Simulation summary

We ran SevenNet-l3i5 (machine-learned potential) on NaMgF3 (Pm-3m) and found that its energy relative to the Pnma structure is 42.74 meV/atom.
We ran DFT (LDA) on wurtzite GaN (P63mc) (on the lattice of AlN) and found that its mean distance to the nearest neighbour is 1.883 Å and its mean distance from the Ga site to its 4 nearest neighbours is 1.883 Å.
When tetragonal PTO (P4mm) (ε_biax = +2.4% in the (100) plane) is calculated with GW (G₀W₀@PBE), the calculated band gap is 3.3 eV.
We ran PET-OMat-S (machine-learned potential) on NiZnGa2 (P-3m1) and found that its shear modulus (Hill average) is 10.39 GPa, its Young's modulus (Hill average) is 28.62 GPa, its elastic constant C11 is 44.54 GPa, its elastic constant C12 is 17.13 GPa, its elastic constant C13 is 57.10 GPa and its elastic constant C33 is 154.7 GPa.
We ran DFT-PBE on Hf2CoPt3Si4 (C222) (using the Hf2CoNi3Si4 cell parameters) and found that its density of states within about 0.2 eV of the Fermi level is 0.498 states/eV per atom, its spin polarisation near the Fermi level is 5.50 % and its largest spin moment on one atom is 0.372 μB.
We ran DFT-PBE on half-Heusler TiPtSn (F-43m) and found that its volume is 20 Å³ per atom. Measurements on it find a volume of 19.48 Å³/atom (diffraction).
We ran DFT (r2SCAN) on shandite Ni3Pb2S2 (ε_biax = +3% in the (0001) plane) and found that its strain normal to the (0001) plane is -2.223 %.
When mercury gallium telluride (HgGa2Te4) (I-4) is calculated with DFT-PBE, the shear modulus (Hill average) is 15.27 GPa, the Young's modulus (Hill average) is 38.05 GPa, the elastic constant C11 is 37.54 GPa, the elastic constant C12 is 15.29 GPa and the elastic constant C13 is 20.03 GPa.